Au4Si (space group C2221), Ge substituting for Si, 1 in 6
functional: vdW-DF-C09
density of states within about 0.4 eV of the Fermi level: 0.153 states/eV per atom

Pd3AgZn (space group C2/m), neutral C interstitial, 30-atom cell, from the pure elements
functional: OFR2
remark: doubtful: it includes the strain energy of another functional's geometry
formation energy: 1.52 eV

monoclinic Ga7P4AsSb2 (space group Cm), neutral gallium vacancy (site 3 of 7), 28-atom cell, from the pure elements
functional: HSE06
remark: doubtful: it includes the strain energy of another functional's geometry
formation energy: 3.51 eV

tetragonal NpOS (space group P4/nmm)
functional: PBEsol
lattice constant a: 3.742 Å
lattice constant c: 6.599 Å
density: 10.25 g/cm³
mean distance to the nearest neighbour: 2.473 Å
shortest distance between two atoms: 2.279 Å
expt.: a = 3.809, c = 6.649 Å (100 K, diffraction), density 9.71 g/cm³ (tetragonal)

Cr4AuGeC2 (space group P-6m2), (11-20) surface, 4.3 Å film
functional: r2SCAN
remark: doubtful
work function: 4.43 eV

tetragonal DyAgSb2 (space group P4/nmm)
functional: PBEsol+SOC
density of states within about 0.2 eV of the Fermi level: 1.805 states/eV per atom
largest spin moment on one atom: 4.510 μB
largest orbital moment on one atom, in size: 2.918 μB

AgPS4 (space group P-1), Ge substituting for P, 1 in 6
functional: rVV10
remark: doubtful: the moment doesn't fit the electron count, so bands are partly filled on this k-mesh
net spin moment of the cell: 0.739 μB
largest spin moment on one atom: 0.095 μB

InGa2P3 (space group P2)
functional: PBEsol+D3(BJ)
theoretical widest gap near the Fermi level: 1.106 eV
theoretical gap between filled and empty levels: 1.106 eV